## ordered Mg0.8Zn0.2O [I4/m], (110) facet, slab thickness = 4.7 Å
GGA-PBEsol results
ionisation energy: 4.69 eV

## Sn3SiGe2O12 [P2]
rigid-ion Morse (force field) results
remark: doubtful: it relaxed to a cell whose proportions differ from the given one's by over 8%
V/N: 18.3 Å3/atom

## LiCdPtSn [F-43m], (110) facet, slab thickness = 9.2 Å
PET-OMAD-S (machine-learned potential) results
specific surface energy: 0.79 J/m2

## copper chromium disulfide [R3m]
MACE-MPA-0 (machine-learned potential) results
V/N: 16.7 Å3/atom
experimental value: volume 16.35 Å³/atom (diffraction)

## beta-InSe [P63/mmc], sheet, 1 layer
PBE+D3(BJ) results
formation energy per atom: -0.41 eV/atom

## scandium oxide [R-3c]
GGA-PBEsol results
formation energy per atom: -3.61 eV/atom
experimental value: Sc2O3 (Ia-3): formation enthalpy -455.6 kcal/mol (298 K)

## alpha-GeTe [R3m], (11-20) surface, 8.4 Å film
HSE06@PBE results
theoretical energy band gap: 1.07 eV
experimental value: bulk GeTe (R3m): optical gap 0.5 eV

## GaAl5Sb5As [Pm]
SevenNet-l3i5 (machine-learned potential) results
V/N: 29.1 Å3/atom

## K2MgH4 [I4/mmm], strontium substituting for potassium, doped at 1 in 18, biaxially strained by +3.6% in the (001) plane
GGA-PBEsol results
a-axis lattice constant: 4.135 angstrom
cell length c: 13.18 angstrom
mean distance between the dopant and its 9 nearest neighbours: 2.609 angstrom
ΔV_atom/V_atom: 0.003 %

## 1H-CaAlSi [P-6m2], Ge substituting for Si, 1 in 8
SevenNet-0 (machine-learned potential) results
substitution energy E_sub: -0.23 eV

## cubic perovskite lead metastannate
LAK results
theoretical maximum bandgap in the neighbourhood of the Fermi energy: 2.386 eV
theoretical energy gap between occupied and unoccupied states: 2.386 eV
experimental value: PbSnO3 (Fd-3m): band gap 2.8 eV (powder, UV-vis diffuse reflectance)

## chalcopyrite copper gallium diselenide [I-42d], (110) facet, slab thickness = 4.0 Å
HSE06+D3(BJ) results
ionisation energy: 6.25 eV

## ordered Sb2Te2.5Se0.5 [P1], neutral tellurium self-interstitial, 30-site supercell, all Δμ = 0 relative to the elemental phases
DFT-LDA results
remark: doubtful: it includes the strain energy of another functional's geometry
formation energy: 1.55 eV

## Pt2GeSi [Pmc21], (010) surface, 6.0 Å film
GGA-PBEsol results
specific surface energy: 1.94 J/m2

## VSn2SSe5, isolated sheet
r²SCAN results
density of states N(E) averaged over approximately EF ± 0.4 eV: 0.318 states/eV per atom

## germanium phosphide, silicon substituting for phosphorus (site 1 of 3) in a sheet, sublattice concentration 1/18
DFT-LDA results
M_tot per cell: 1 μB
maximum local spin moment: 0.177 μB